Simulation summary

Pb2ZrRuO6 (R3m) | r²SCAN (remark: doubtful: it includes the strain energy of another functional's geometry) | energy of formation -1.98 eV per atom
WGeSi (Cmmm, no. 65) | PET-OMat-S (machine-learned potential) | volume 14.5 Å³ per atom
Hf4CN3 (C2/m) | GGA-PBEsol | energy of formation -1.79 eV per atom
AlFe2 (Fd-3m, no. 227) | GGA-PBEsol | net moment 1.01 μB per atom
Sb2Te3, 2D form, two layers, turned 180°, Te over Te | r²SCAN | theoretical band gap 0.76 eV
Zr2CoP (P2_1/m, no. 11) | GGA-PBE | volume 16.7 Å³ per atom
TaInSeS (Pmm2, no. 25), 1 + 1 superlattice | GGA-PBEsol | density of states within about 0.4 eV of the Fermi level 0.362 states/eV per atom
RuRhNi2 (P3m1, no. 156) | GGA-PBE | net moment 0.14 μB per atom
HfSTe (P3m1, no. 156) | PBE+D3(BJ) | density of states within about 0.4 eV of the Fermi level 0.222 states/eV per atom
cubic perovskite SrTiO3 | rigid-ion Morse (force field) | volume 12.1 Å³ per atom [observed: volume = 11.91 Å³/atom (diffraction)]
zinc-blende AlAs (F-43m) | PET-MAD-S 1.6 (machine-learned potential) | volume 22.9 Å³ per atom [observed: volume = 22.67 Å³/atom (diffraction)]
GeBiSbS4, 2D form, two layers, parallel, S over Ge | GGA-PBEsol (remark: doubtful) | work function 5.93 eV
Al2SbAs (P-4m2), 1 + 1 superlattice | GGA-PBEsol | volume 26.0 Å³ per atom
PtNiSi (F-43m) | rSCAN | density of states within about 0.4 eV of the Fermi level 0.449 states/eV per atom
Li2TaNbO6 (R3), 2 + 2 superlattice | PET-MAD-S 1.6+D3(BJ) (machine-learned potential) | volume 10.3 Å³ per atom
SbAlNAs (P3m1) | MACE-MPA-0 (machine-learned potential) | shear modulus (Hill average) 18.01 GPa | Young's modulus (Hill average) 49.77 GPa | elastic constant C11 115.9 GPa | elastic constant C12 81.20 GPa | elastic constant C13 35.24 GPa | elastic constant C33 108.9 GPa
Cd2ZnHgS2Se2 (R3m, no. 160), 2 + 2 superlattice | AM05 | energy of formation -0.50 eV per atom
MnCoPt2Pd2Ni2 (Pmmm, no. 47), 1 + 1 superlattice | vdW-DF2 (remark: doubtful: it includes the strain energy of another functional's geometry) | energy of formation 0.01 eV per atom
tetragonal AgGaS2 | PBE+D3(BJ) | theoretical band gap 0.91 eV [observed: band gap = 2.64 eV (300 K, direct, absorption)]
HfZrCr2C2N2 (P3m1), 2 + 2 superlattice | GGA-PBEsol | density of states within about 0.4 eV of the Fermi level 0.662 states/eV per atom | spin polarisation near the Fermi level 49.84 % | largest spin moment on one atom 1.468 μB
SrPbPI, sheet, two layers, parallel, Pb over Sr | rev-vdW-DF2 | binding energy of the two layers 0.254 J/m²
hcp Mg | LAK | density of states within about 0.4 eV of the Fermi level 0.346 states/eV per atom
Sr2MgZnF8 (P4/mmm, no. 123), 2 + 2 superlattice | GGA-PBEsol | mean electron mass 0.69 electron masses
In2AlGaSb4 (Pm, no. 6), 2 + 2 superlattice | SCAN (remark: doubtful: it includes the strain energy of another functional's geometry) | energy of formation -0.16 eV per atom